A15 Nb3Al in Pm-3n, Ga substituting for Al, 12.5% Ga
functional: hybrid DFT (HSE06)
remark: doubtful: the cells may differ in a second way, such as a distortion that only some of them made, so their differences needn't come from the stated change
density of states within about 0.4 eV of the Fermi level: 0.924 states/eV per atom

SrAg2GaSi in I4mm, (100) surface, 4.4 Å film
functional: SOGGA
work function: 3.5 eV

marcasite ferrous disulfide, neutral Fe self-interstitial ($\mathrm{Fe_{i}}$), supercell size: 24 atoms, chemical potential limit: Fe-rich
functional: DFT (LDA)
formation energy: 2.4 eV

Al$_{3}$CuGa$_{4}$La$_{2}$ in C222
functional: hybrid DFT (HSE06)
density of states within about 0.4 eV of the Fermi level: 0.236 states/eV per atom

AgPdZn$_{2}$ in P4/mmm
functional: DFT (PBEsol)
lattice constant a: 2.881 Å
lattice constant c: 6.985 Å
density: 9.882 g/cm³
mean distance to the nearest neighbour: 2.652 Å
shortest distance between two atoms: 2.619 Å

GaIn$_{5}$P$_{3}$Sb$_{3}$ in P3m1, Se atom occupying a Sb lattice site ($\mathrm{Se_{Sb}}$) (site 1 of 3), site fraction 1/9
functional: DFT (PBEsol)
remark: doubtful
substitution energy: -0.7 eV

IrLa$_{3}$O$_{7}$ in Cmcm, Ru atom occupying an Ir lattice site ($\mathrm{Ru_{Ir}}$), site fraction 1/4
functional: DFT (r2SCAN)
density of states within about 0.4 eV of the Fermi level: 0.171 states/eV per atom
spin polarisation near the Fermi level: -78.53 %
net spin moment of the cell: 9 μB
largest spin moment on one atom: 1.737 μB

(1 1 0)-oriented CCrMn$_{2}$ surface in Cmcm, 7.6 Å thick film
functional: DFT (r2SCAN)
remark: doubtful
surface energy: 1.4 J/m2

(10$\bar{1}$0)-oriented N$_{3}$RuTa$_{2}$ surface in P$\bar{6}$2m, 17.7 Å thick film
functional: WC
work function: 4.6 eV

CuGa$_{2}$Pd$_{3}$ in Ibam
functional: HSE12s
computed band gap: 0.0 eV

(0 0 1)-oriented AsCrSe surface in P2$_{1}$3, 6.0 Å thick film
functional: DFT (r2SCAN)
electron affinity: 4.8 eV

KBa2BiO in P4/mmm, neutral K vacancy, 40-atom cell, from the pure elements
functional: hybrid DFT (HSE06)
remark: doubtful: it includes the strain energy of another functional's geometry
formation energy: 1.7 eV

Al$_{3}$GaLa$_{2}$Pd$_{4}$ in C222, K atom occupying a La lattice site ($\mathrm{K_{La}}$), site fraction 1/6
functional: DFT (PBEsol)
remark: doubtful: the cells may differ in a second way, such as a distortion that only some of them made, so their differences needn't come from the stated change
density of states within about 0.4 eV of the Fermi level: 0.642 states/eV per atom

Fe$_{4}$GaZn in C2/m
functional: DFT (PBEsol)
lowest optical phonon at the zone centre (negative if imaginary): 109.7 cm⁻¹

Mo$_{3}$NbSe$_{4}$Te$_{4}$ in P3m1, vanadium atom occupying a Mo lattice site (next to 6 Se), site fraction 1/9
functional: r2SCAN+rVV10
lattice constant a: 3.467 Å
lattice constant c: 26.84 Å
mean distance from the doped site to its 6 nearest neighbours: 2.516 Å
change in volume per atom: -0.590 %

Br$_{2}$ClIPdRb$_{2}$ in Amm2
functional: DFT (r2SCAN)
formation energy: -1.5 eV/atom

(0 0 1)-oriented orthorhombic antiperovskite OSiSr$_{3}$ surface, 10.6 Å thick film
functional: DFT (r2SCAN)
computed smallest direct gap: 0.293 eV
observed: bulk OSiSr3 (Pnma): band gap 0.84 eV (powder, diffuse reflectance)

(11$\bar{2}$0)-oriented ordered In$_{0.75}$Ga$_{0.25}$As surface in P3m1, 8.4 Å thick film
functional: rev-vdW-DF2
computed band gap: 1.1 eV
observed: bulk In0.75Ga0.25As (alloy, F-43m): band gap 0.57 eV (13 K, photoluminescence)

(1 1 0)-oriented AlCo$_{2}$Ru surface in Fm$\bar{3}$m, 4.1 Å thick film
functional: TASK
remark: doubtful
work function: 4.4 eV

CaFeO$_{5}$Sb in C2/c, Cd atom occupying a Fe lattice site ($\mathrm{Cd_{Fe}}$), site fraction 1/4
functional: hybrid DFT (HSE06)
computed widest gap near the Fermi level: 1.587 eV
computed gap between filled and empty levels: 1.587 eV
net spin moment of the cell: 6 μB
largest spin moment on one atom: 3.967 μB

AtLaNiO$_{6}$ in P312, neutral Ar interstitial defect ($\mathrm{Ar_{i}}$), 27-atom supercell, elemental reference states
functional: DFT (r2SCAN)
formation energy: 3.2 eV

Cs2IrPdO6 in P-3m1
functional: hybrid DFT (HSE06)
remark: not the ground state
computed widest gap near the Fermi level: 1.910 eV
computed gap between filled and empty levels: 1.910 eV
largest spin moment on one atom: 1.362 μB

(11$\bar{2}$0)-oriented CNbTa surface in P3m1, 7.8 Å thick film
functional: DFT (r2SCAN)
density of states within about 0.2 eV of the Fermi level: 0.556 states/eV per atom

(1 0 0)-oriented AsNpTe surface in P4/nmm, 10.1 Å thick film
functional: DFT (PBEsol)
work function: 4.0 eV

K$_{3}$Nb$_{2}$O$_{9}$Ti in P$\bar{3}$m1, neutral O vacancy ($\mathrm{V_{O}}$) (next to 2 Nb), 30-atom supercell, elemental reference states
functional: mBEEF
remark: doubtful: it includes the strain energy of another functional's geometry
formation energy: -0.3 eV

Cr$_{3}$K$_{2}$O$_{10}$ in P2$_{1}$/c, neutral O vacancy ($\mathrm{V_{O}}$) (site 4 of 10), supercell size: 60 atoms
functional: AM05+SOC
computed widest gap near the Fermi level: 1.419 eV
computed gap between filled and empty levels: 0.198 eV

(1 0 0)-oriented CaYZn$_{4}$ surface in Immm, 8.8 Å thick film
functional: DFT (LDA)
remark: doubtful: it includes the strain energy of another functional's geometry
surface energy: 1.3 J/m2

U2O2Te in I4/mmm
functional: vdW-DF2
remark: doubtful: it includes the strain energy of another functional's geometry
formation energy: -2.5 eV/atom

(0 1 0)-oriented Ni$_{2}$Sc$_{2}$Zn surface in Immm, 10.2 Å thick film
functional: DFT (LDA)
work function: 4.2 eV

N$_{2}$Ta$_{2}$TiZr$_{5}$ in I4/mmm
functional: SevenNet-l3i5 (machine-learned potential)
formation energy: -0.6 eV/atom

Sc3HfAl8 in P3m1, neutral Sc vacancy (next to 12 Al, 1 Hf and 3 Sc), 36-atom cell, from the pure elements
functional: r2SCAN+SOC
formation energy: 2.9 eV

CN$_{4}$Y$_{5}$ in R$\bar{3}$m, neutral C self-interstitial ($\mathrm{C_{i}}$), supercell size: 30 atoms
functional: DFT (LDA)
density of states within about 0.4 eV of the Fermi level: 0.115 states/eV per atom